Simulation summary

Sn2CGe (P63mc), +1% biaxial strain in the (0001) plane by optB86b-vdW => DOS near E$_{F}$ (about ±0.2 eV) 0.197 states/eV per atom
Nb$_{3}$Mo$_{3}$PtAl (Pmm2), (100) in-plane biaxial strain of -1.5% by GGA-PBE => DOS near E$_{F}$ (about ±0.2 eV) 1.111 states/eV per atom
ilmenite CoMnO$_{3}$ by GGA-PBEsol => DOS near E$_{F}$ (about ±0.2 eV) 0.576 states/eV per atom, largest local magnetic moment (spin contribution) 2.535 μ_B
B1 TiC, pressure: 9 GPa by r²SCAN => DOS near E$_{F}$ (about ±0.2 eV) 0.126 states/eV per atom, melting temperature T$_{m}$ 3566 K; vs lab value: TiC (Fm-3m) at ambient pressure: melting point 3340 K
WHfO$_{4}$ (I$\bar{4}$m2), pressure: 5 GPa by LDA => DOS near E$_{F}$ (about ±0.2 eV) 0.363 states/eV per atom
MoAg (R-3m) by r²SCAN => DOS near E$_{F}$ (about ±0.2 eV) 0.746 states/eV per atom
CoGa$_{2}$ (P4/mmm), with the lattice vectors of AgGa$_{2}$ by GGA-PBE => DOS near E$_{F}$ (about ±0.2 eV) 0.686 states/eV per atom, mean magnitude of the group velocity on the Fermi surface 4.229 10⁵ m/s, spin polarization around the Fermi energy 15.89 %, largest local magnetic moment (spin contribution) 0.508 μ_B
RuCoPtSi$_{6}$ (Imm2), (100) in-plane biaxial strain of -1% by WC => DOS near E$_{F}$ (about ±0.2 eV) 0.348 states/eV per atom
WSnS4 (Cmmm) by rSCAN => DOS near E$_{F}$ (about ±0.2 eV) 0.387 states/eV per atom
TaRu$_{3}$ (Pm$\bar{3}$m) by PBE+SOC => DOS near E$_{F}$ (about ±0.2 eV) 1.096 states/eV per atom, mean magnitude of the group velocity on the Fermi surface 4.835 10⁵ m/s
MnPtGa (P6$_{3}$/mmc), (0001) in-plane biaxial strain of -2.4% by optB86b-vdW => DOS near E$_{F}$ (about ±0.2 eV) 0.636 states/eV per atom, spin polarization around the Fermi energy -35.19 %, largest local magnetic moment (spin contribution) 3.283 μ_B, strain-induced change in total energy 20.83 meV per atom, average in-plane normal stress (+ tensile, − compressive) -9.733 GPa
VSn$_{2}$S$_{3}$Se$_{3}$ (P3m1) by PBE+D3(BJ) => DOS near E$_{F}$ (about ±0.2 eV) 0.253 states/eV per atom, spin polarization around the Fermi energy 72.88 %, largest local magnetic moment (spin contribution) 1.246 μ_B
AuGaAl (F$\bar{4}$3m), (001) in-plane biaxial strain of +3% by WC => DOS near E$_{F}$ (about ±0.2 eV) 0.311 states/eV per atom, mean magnitude of the group velocity on the Fermi surface 10.63 10⁵ m/s, strain-induced change in total energy 9.799 meV per atom, average in-plane normal stress (+ tensile, − compressive) 2.710 GPa
V$_{2}$NbN$_{3}$ (P$\bar{6}$), (0001) in-plane biaxial strain of +1.5% by r²SCAN (remark: doubtful: the average over energy may be far from the value at the Fermi level itself, and can even change the other way) => DOS near E$_{F}$ (about ±0.2 eV) 0.257 states/eV per atom
CoPtGeSi (Pm) by GGA-PBEsol => DOS near E$_{F}$ (about ±0.2 eV) 0.230 states/eV per atom
Li$_{2}$NbOsO$_{6}$ (R3) by WC => DOS near E$_{F}$ (about ±0.2 eV) 0.426 states/eV per atom, spin polarization around the Fermi energy 44.13 %, largest local magnetic moment (spin contribution) 1.095 μ_B